formula; space group; system; experiment; functional; remark; result
O8 Ta1 Ti2 Y1; I-4m2; -; -; PBEsol; -; "lowest optical phonon frequency at Γ (imaginary shown as negative) 100.0 cm-1; one-third of the trace of the high-frequency dielectric tensor 5.216; directionally averaged lattice thermal conductivity κ_L at 300 K 3.610 W/(m·K); phonon thermal conductivity perpendicular to the c-axis at 300 K 3.455 W/(m·K); c-axis κ_lat at 300 K 3.919 W/(m·K); mean κ_lat of the monoisotopic crystal at T = 300 K 3.612 W/(m·K)"
SiP (silicon phosphide); P-3m1; -; SiP (Cmc21): band gap = 1.71 eV; r2SCAN50; -; calculated E_g 3.06 eV
Au2 Hg1 S1 Se3 Sn1; Cm; constrained to the Ag2HgSnSSe3 lattice; -; PBEsol; -; mean distance between the gold site and the 4 closest atoms 2.586 Å
Nb1 S4 Sc1; P2/c; -; -; PET-MAD-S 1.6 (machine-learned potential); without LO-TO splitting; highest optical phonon frequency at Γ 444 cm-1
Hg1 Mn3 Te4; P1; -; -; PBEsol; -; volume per atom 30.2 Å³ per atom
ordered Hf0.25Zr0.75Pb2; Cm; -; -; PBEsol; -; volume per atom 24.6 Å³ per atom
Mg2Sc2Co; I4/mmm; -; -; vdW-DF-cx; -; magnetic moment per atom 0.14 μB/atom
Ge1 Pb2 Te3; C2/m; constrained to the GeSn2Te3 lattice; -; WC; -; calculated lowest direct band-gap energy E_dir 0.422 eV
Sc3RuRh2Ga3; P-62m; -; -; r²SCAN; -; formation energy from the elements -0.83 eV per atom
Cd2 Ni3 W1; P4/mmm; -; -; SevenNet-0 (machine-learned potential); without LO-TO splitting; highest optical phonon frequency at Γ 266 cm-1
MnNi2; C2/m; -; -; BLYP; "not the ground state; doubtful: it includes the strain energy of another functional's geometry"; formation energy from the elements -0.06 eV per atom
Ga1 Lu1 O3; R32; constrained to the ScGaO3 lattice; -; LDA; -; calculated E_g 3.56 eV
In2 K1; Imma; -; -; r²SCAN; -; "lattice parameter a 5.085 Å; b 8.659 Å; lattice parameter c 8.699 Å; D_calc 4.660 g/cm3; avg. NN distance r_NN 3.185 Å"
MgCd5S4Se2; Cm; -; -; HSE06; -; calculated lowest direct band-gap energy E_dir 2.178 eV
CaYAgZn; F-43m; -; -; PBEsol; -; volume per atom 22.9 Å³ per atom
Ag1 Cs2 F6 Ga1; Fm-3m; -; -; r²SCAN; -; largest normal-mode wavenumber at the simulation cell's Brillouin-zone center 514.3 cm-1